Compound & Space group & System & Theory & Remark & Result & expt. \\
\hline
alpha-BiFeO₃ & - & Mg substitutional on Bi, 1/6 substitution & DFT (PBEsol) & - & lattice constant a 5.452 Å; cell parameter along the c axis 13.53 Å; mean distance between the dopant and its 6 nearest neighbours 2.181 Å; relative change in volume per atom -4.122 % & - \\
MoS₂ & - & 2D form & RPBE & - & calculated maximum gap around the Fermi energy 1.682 eV; calculated HOMO-LUMO gap 1.682 eV & - \\
Si₃C₂Ge (100) & I4̄m2 & 4.9 Å thick film & DFT (PBE) & doubtful: it includes the strain energy of another functional's geometry & γ_surf 1.4 J m⁻² & - \\
RbInS₂ (110) & I4̄2d & 10.4 Å thick film & DFT-LDA & - & E_vac − E_CBM 3.4 eV & - \\
zinc-blende GaN (110) & F4̄3m & 6.4 Å thick film & PBEsol+D3(BJ) & - & ionization potential 5.9 eV & GaN (P63mc): ionisation energy = 7.5 eV (p-type; sum of electron affinity and band gap) \\
HfZrCN & R3m & W substitutional on Zr, 1/7 substitution & vdW-DF-cx & - & electronic density of states near the Fermi level (within about 0.4 eV) 0.238 states/eV per atom & - \\
B2 LaHg (110) & - & 13.8 Å thick film & DFT (PBE) & - & γ_surf 0.7 J m⁻² & - \\
Al₂TaNbO₈ & Cm & - & DFT (r2SCAN) & doubtful & hole effective mass mh* harmonically averaged over directions 1.291 m_e & - \\
AlIn2Ga3P6 & Cm & - & PET-MAD-S 1.6 (machine-learned potential) & - & Voigt–Reuss–Hill shear modulus 41.51 GPa; E_Hill 104.8 GPa; largest normal-mode wavenumber at the simulation cell's Brillouin-zone center 417.4 cm-1; mixing enthalpy with respect to Cm InGaP₂ and Cm AlGaP₂ 11.48 meV atom⁻¹ & - \\
HfZr5N6 & C2/m & (100) surface, 13.8 Å film & DFT (r2SCAN) & doubtful: the k-mesh, or the interpolation on it, may be too coarse & electronic density of states near the Fermi level (within about 0.2 eV) 0.353 states/eV per atom & - \\
Pb₃Ge₂Si (112̄0) & P3m1 & 9.0 Å thick film & PW91 & - & work function Φ 4.1 eV & - \\
CuAu-ordered GaAlN2 & P-4m2 & Si substituting for N, 6.25% Si & DFT (PBE) & - & net spin magnetic moment per cell 0.999 μ_B; max. atomic spin moment ms 0.200 μ_B & - \\
HgZnSe₂ (112̄0) & P3m1 & 4.1 Å thick film & DFT (PBEsol) & - & γ_surf 0.2 J m⁻² & - \\
HfZr₂TiO₈ & I4̄ & neutral Zr self-interstitial, 24-atom simulation cell & DFT (PBEsol) & - & maximum change in position of a host atom 0.271 Å & - \\
Cu₃Al & Pmmn & neutral Al-site vacancy, 32-atom simulation cell & DFT (PBEsol) & - & electronic density of states near the Fermi level (within about 0.4 eV) 0.311 states/eV per atom & - \\
CsSrCl₃ (110) & Cmcm & 12.4 Å thick film & PBE+D3 & - & E_vac − E_CBM 1.5 eV & - \\
Ca₂NBr (112̄0) & R3̄m & 5.5 Å thick film & HSE06@PBE & - & calculated VBM–CBM gap 1.5 eV & - \\
Mg₂BeCd₂Te₅ & Cm & Sb substitutional on Te (site 3 of 5), 1/15 substitution & DFT (r2SCAN) & - & lattice constant a 7.712 Å; b-axis length 4.455 Å; cell parameter along the c axis 18.84 Å; mean distance between the dopant and its 4 nearest neighbours 2.750 Å; relative change in volume per atom -0.140 % & - \\
Ta3NbSe8 & - & sheet & DFT (PBEsol) & - & work function Φ 5.5 eV & - \\
InGa3Al2N6 & P3m1 & neutral Ga vacancy (site 2 of 3), 36-atom cell, from the pure elements & DFT (PBE) & - & E_form 6.9 eV & - \\
CdHgSe₂ & R3m & neutral Cd antisite on the Hg site, 28-atom supercell, elemental reference states & PBE+D4 & doubtful: it includes the strain energy of another functional's geometry & E_form -0.8 eV & - \\
MoReS₄ & Cm & - & PBE+D3(BJ) & - & mean atomic volume 17 Å³/atom & - \\
zinc-blende GaAs (110) & F4̄3m & 22.0 Å thick film & hybrid DFT (HSE06) & - & ionization potential 5.3 eV & ionisation energy = 5.4 eV (single crystal, (110) face, cleaved surface, photoelectric yield spectra) \\
SrPbTi₂O₆ & I4̄2m & - & SevenNet-0 (machine-learned potential) & - & formation enthalpy -2.8 eV per atom & - \\
Al₈As₇Sb & C2 & neutral Al antisite on the As site (site 1 of 4), 32-atom simulation cell & DFT (PBEsol) & doubtful & net spin magnetic moment per cell 0.355 μ_B; max. atomic spin moment ms 0.039 μ_B & - \\
HfTiBN & R3m & C substitutional on N, with 14.3% carbon & MS2 & - & electronic density of states near the Fermi level (within about 0.4 eV) 0.232 states/eV per atom & - \\
anti-ThCr2Si2-type La₂BiO₂ & - & - & DFT (r2SCAN) & - & lattice constant a 4.074 Å; cell parameter along the c axis 14.23 Å & a = 4.084 Å (powder) \\
MgCdSe2 & I-42d & (110) surface, 12.7 Å film & DFT (PBEsol) & - & ⟨dNN⟩ 2.556 Å; z_max − z_min of the slab's atomic positions 11.09 Å; minimum nearest-neighbour distance 2.507 Å & - \\
Cu₂Mn₂AsSb & P4mm & neutral Cu-site vacancy, 24-atom simulation cell & DFT (PBEsol) & - & average outward breathing displacement of the defect's nearest neighbours -0.035 Å; maximum change in position of a host atom 0.223 Å & - \\
CrB (001) & Cmcm & 8.7 Å thick film & PET-OMat-S (machine-learned potential) & - & γ_surf 3.9 J m⁻² & - \\
NiAs-type MgTe & P63/mmc & - & DFT (PBEsol) & - & calculated VBM–CBM gap 0.8 eV & MgTe (phase not stated): band gap = 3.6 eV \\
Ge₃Si₃N₈ & Pm & - & DFT (PBEsol) & - & lattice constant a 7.815 Å; b-axis length 2.995 Å; cell parameter along the c axis 7.846 Å & - \\